DFT results

trigonal Se4 Sn1 Ti1 (P3̄m1), Sb_Ti center, 1 in 4 / PBE+D3(BJ) / lattice constant a 3.767 Å / lattice constant c 11.62 Å / mean distance from the doped site to its 6 nearest neighbours 2.744 Å / change in volume per atom 2.610 %
cubic Co1 Ti1 (Pm3̄m), W_Ti center, 1 in 16 / PBEsol / lattice constant a 2.937 Å / mean distance from the doped site to its 8 nearest neighbours 2.592 Å / change in volume per atom 0.133 %
rock-salt strontium selenide / PBE / lattice constant a 6.301 Å / density 4.423 g/cm³ / mean distance to the nearest neighbour 3.151 Å / mean distance from Se to its 6 nearest neighbours 3.151 Å [measured: a = 6.234 Å (rock-salt (B1)), density 4.54 g/cm³]
tetragonal Ni1 P4 Pb3 (I4̄2m) / PBE / lattice constant a 5.926 Å / lattice constant c 11.91 Å / density 6.387 g/cm³ / mean distance to the nearest neighbour 2.387 Å / shortest distance between two atoms 2.186 Å
orthorhombic Ca2 Sn1 Zn1 (Amm2) / PBE / lattice constant a 4.564 Å / lattice constant b 4.331 Å / lattice constant c 11.61 Å / density 3.825 g/cm³ / mean distance to the nearest neighbour 3.042 Å / shortest distance between two atoms 2.828 Å
half-Heusler niobium iron antimonide / PBE / lattice constant a 5.954 Å [measured: a = 5.95 Å (half-Heusler, ceramic)]
trigonal Mo1 S2 Te2 W1 (P3m1), As_S center (next to 3 W), 25% As / rVV10 / lattice constant a 3.418 Å / mean distance from the doped site to its 3 nearest neighbours 2.575 Å / change in volume per atom 0.995 %
Ga3PAs2 (Imm2) / r²SCAN / lattice constant a 3.955 Å / lattice constant b 11.86 Å / lattice constant c 5.592 Å / density 4.937 g/cm³ / mean distance to the nearest neighbour 2.393 Å / shortest distance between two atoms 2.363 Å
monoclinic N7 Sc5 Y2 (C2/m) / PBEsol / lattice constant a 10.74 Å / lattice constant b 3.239 Å / lattice constant c 9.726 Å / density 4.936 g/cm³ / mean distance to the nearest neighbour 2.232 Å / β of the conventional cell 95.73 °
rhombohedral In2 S1 Se1 (R3m), Cl_Se center, 1 in 7 / PBE+D3(BJ) / lattice constant a 3.955 Å / lattice constant c 24.54 Å / mean distance from the doped site to its 3 nearest neighbours 2.712 Å / change in volume per atom -0.578 %
tetragonal Al1 Co1 Cu1 V1 (P4mm) / PBE / lattice constant a 2.751 Å / lattice constant c 6.542 Å / density 6.719 g/cm³ / mean distance to the nearest neighbour 2.497 Å / shortest distance between two atoms 2.471 Å
hexagonal tin (Sn) (P6₃/mmc), Sb_Sn center (site 1 of 2), 12.5% Sb / PBEsol / lattice constant a 4.678 Å / mean distance from the doped site to its 4 nearest neighbours 2.874 Å / change in volume per atom 2.471 %
TiMoSSe3 (P3m1), P substituting for Se (site 1 of 3), 1 in 12 / PBE+D3(BJ) / lattice constant a 3.306 Å / lattice constant c 12.29 Å / mean distance from the doped site to its 3 nearest neighbours 2.416 Å / change in volume per atom -1.301 %
In3GaAs4 (P-43m), Sn substituting for Ga, 1 in 4 / PBE / lattice constant a 6.124 Å / mean distance from the doped site to its 4 nearest neighbours 2.713 Å / change in volume per atom 2.171 %
trigonal Ge1 Hf1 (P3̄m1), As_Ge center, 5.56% As / PBE / lattice constant a 3.524 Å / lattice constant c 7.650 Å / mean distance from the doped site to its 3 nearest neighbours 2.522 Å / change in volume per atom -0.008 %
monoclinic Ge1 Si14 Sn1 (Cm) / PBEsol / lattice constant a 12.83 Å / lattice constant b 7.764 Å / lattice constant c 9.295 Å
SC16 gallium arsenide / PBE / lattice constant a 7.069 Å
rhombohedral Al3 Ni2 (R3̄m), Cu_Ni center, 12.5% Cu / PBEsol / lattice constant a 2.751 Å / lattice constant c 30.70 Å / mean distance from the doped site to its 12 nearest neighbours 2.623 Å / change in volume per atom 0.487 %
Ge3N4 (P31c), O substituting for N (site 3 of 4), 1 in 16 / PBE / lattice constant a 8.407 Å / lattice constant c 6.030 Å / mean distance from the doped site to its 3 nearest neighbours 1.950 Å / change in volume per atom 1.940 %
famatinite-type Cu₃AsSe₄, Zn_Cu center (site 1 of 2), 1 in 12 / PBEsol / lattice constant a 5.563 Å / lattice constant c 11.02 Å / mean distance from the doped site to its 4 nearest neighbours 2.441 Å / change in volume per atom 1.146 %
CoNiAl2 (P4/mmm) / PBEsol / lattice constant a 2.828 Å / lattice constant c 5.752 Å / density 6.195 g/cm³ / mean distance to the nearest neighbour 2.457 Å / shortest distance between two atoms 2.451 Å
tetragonal Ge2 N4 Si1 (I4̄2d), Bi_Ge center, 1 in 8 / PBE / lattice constant a 6.920 Å / lattice constant c 6.722 Å / mean distance from the doped site to its 4 nearest neighbours 2.197 Å / change in volume per atom 4.930 %
monoclinic Co1 Fe1 (C2/m), Ni_Co center (8-fold site), 12.5% Ni / PBE / lattice constant a 9.029 Å / lattice constant b 2.837 Å / lattice constant c 8.063 Å / mean distance from the doped site to its 8 nearest neighbours 2.478 Å / change in volume per atom 0.200 %
Sc3In2GaN6 (P3m1) / PBEsol / lattice constant a 3.185 Å / lattice constant c 15.50 Å
rhombohedral barium titanate (R3m), La_Ba center, under -1% of biaxial strain in the (0001) plane, 1 in 7 / PBE / lattice constant a 5.691 Å / lattice constant c 6.981 Å / mean distance from the doped site to its 12 nearest neighbours 2.775 Å / change in volume per atom -1.891 %
tetragonal O6 Sn1 Sr2 Zr1 (I4/m) / PBE / lattice constant a 5.791 Å / lattice constant c 8.339 Å
tetragonal Ge5 Na1 (P4̄2₁m), In_Ge center (7-fold site), 5% In / r²SCAN / lattice constant a 5.622 Å / lattice constant c 8.005 Å / mean distance from the doped site to its 7 nearest neighbours 2.956 Å / change in volume per atom 2.154 %
trigonal Pt4 S3 Se4 Te1 (P3m1), As_Se center (site 2 of 2), 1 in 12 / PBEsol / lattice constant a 7.440 Å / lattice constant c 4.929 Å / mean distance from the doped site to its 3 nearest neighbours 2.525 Å / change in volume per atom -0.787 %
baddeleyite-type TaNO / LDA / lattice constant a 4.929 Å / lattice constant b 5.003 Å / lattice constant c 5.151 Å / density 11.20 g/cm³ / mean distance to the nearest neighbour 2.014 Å / β of the conventional cell 99.89 ° [measured: a = 4.968, b = 5.037, c = 5.185 Å (powder, on the paper's own axes)]
orthorhombic zirconium pentatelluride (ZrTe₅) (Cmcm) / rev-vdW-DF2 / lattice constant a 4.012 Å / lattice constant b 14.62 Å / lattice constant c 13.68 Å [measured: a = 3.987, b = 14.53, c = 13.724 Å (on the paper's own axes)]
ScBiO3 (R3c), Zr substituting for Sc, 1 in 6 / r²SCAN / lattice constant a 5.791 Å / lattice constant c 14.44 Å / mean distance from the doped site to its 6 nearest neighbours 2.113 Å / change in volume per atom 1.256 %
Bi1 Sb1 Te3, two-dimensional crystal / PBE / lattice constant a 4.366 Å / lattice constant b 7.575 Å / height between the outermost atoms 7.509 Å